Simulation summary

crystal & symmetry & system & functional & remark & result & experiment \\
\hline
Sr2FeTaO6 & - & film with its surfaces parallel to the (010) planes, ca. 11 Å thick, outermost oxygen exchanged for selenium & HSE06 & doubtful: the result may owe much to the strain of another method's geometry & maximum local spin moment 4.133 Bohr magnetons & - \\
NiTa2O6 & P42/mnm & - & AM05+U & - & maximum local spin moment 1.793 Bohr magnetons & ordered moment = 1.6 μB (for Ni, 1.5 K, neutron powder diffraction) \\
NiTaO4 & I41md & (110) facet, 9.3-Å-thick slab & PBEsol & - & maximum local spin moment 0.802 Bohr magnetons & - \\
VO3 & C2/m & - & TASK & - & maximum local spin moment 0.838 Bohr magnetons & - \\
elemental iron & Fm-3m & (111) facet, 7.9-Å-thick slab & PBEsol & doubtful & maximum local spin moment 1.642 Bohr magnetons & - \\
K3NaFe2O8 & P-3m1 & - & r2SCAN+rVV10 & - & maximum local spin moment 1.337 Bohr magnetons & - \\
Na5LaW4O16 & I41/a & Mg substituting for Na (6-fold site), 1 in 10 & PBEsol & doubtful: two programs disagree under PBEsol & maximum local spin moment 0.297 Bohr magnetons & - \\
NbMo3Se4Te4 & P3m1 & point defect Cr_Mo (next to 6 Se), substitution level 1/9 & MS0 & - & maximum local spin moment 2.344 Bohr magnetons & - \\
RbCuMnTe2 & F222 & - & PBEsol & - & maximum local spin moment 4.075 Bohr magnetons & - \\
InAl5As6 & R3 & neutral point defect V_As (site 3 of 4), 24-atom simulation cell & r2SCAN & - & maximum local spin moment 0.084 Bohr magnetons & - \\
potassium hexafluoroiridate(V) & R-3m & - & r2SCAN & - & maximum local spin moment 1.063 Bohr magnetons & - \\
CaV2O5 & Pmmn & - & rVV10 & not the ground state & maximum local spin moment 0.946 Bohr magnetons & - \\
TaNi7 & Fm-3m & - & PBEsol & doubtful: the run may have ended in a false, metastable or unconverged electronic or spin state & maximum local spin moment 0.279 Bohr magnetons & - \\
K3CrO8 & I-42m & - & PBEsol+SOC & - & maximum local spin moment 1.097 Bohr magnetons; largest single-atom μ_orb (magnitude) 0.029 Bohr magnetons & - \\
Li2MnTeO6 & C2 & - & PBEsol & - & maximum local spin moment 2.477 Bohr magnetons & - \\
EuAgSeF & - & (101) film, about 11 Å thick, with Te for the outermost Se & HSE12s & - & maximum local spin moment 6.896 Bohr magnetons & - \\
SrFeRuO6 & P312 & - & AM05 & - & maximum local spin moment 1.820 Bohr magnetons & - \\
Mn2AlO6 & - & film with its surfaces parallel to the (10-10) planes, thickness ≈ 8 Å, indices referred to the ordered cell, Cr substituted for the outermost Mn & EV93 & - & maximum local spin moment 2.266 Bohr magnetons & - \\
tritin tetraoxide & P21/c & point defect Ga_Sn (3-fold site), substitution level 1/12 & r2SCAN+rVV10 & doubtful: differences from other cells or methods may come from unequal k-meshes, smearings or other settings & maximum local spin moment 0.085 Bohr magnetons & - \\
VIn15Se16 & P3m1 & - & LDA & - & maximum local spin moment 1.794 Bohr magnetons & - \\
spinel nickel orthogermanate & - & - & MS-PBEl & - & maximum local spin moment 1.661 Bohr magnetons & ordered moment = 2.2 μB (spinel, for Ni, neutron diffraction) \\
Sr2IrO3 & - & film with its surfaces parallel to the (100) planes, thickness ≈ 7 Å, indices referred to the ordered cell, Co substituted for the outermost Ir & PBEsol & - & maximum local spin moment 1.825 Bohr magnetons & - \\
Cs2NiBr5 & I4mm & (100) facet, 11.3-Å-thick slab & r2SCAN+rVV10 & - & maximum local spin moment 0.950 Bohr magnetons & - \\
Rb2Li2ThO4 & C2/m & Ta substituting for Th, 25% Ta & OFR2 & - & maximum local spin moment 0.270 Bohr magnetons & - \\